Simulation summary

1. M'-yttrium tantalate (P2/c), -1.5% isotropic strain within the (010) plane: CHGNet 0.3.0 (machine-learned potential) volume 13 Å³ per atom; vs measured: unstrained YTaO4 (P2/c): volume = 12.25 Å³/atom (diffraction)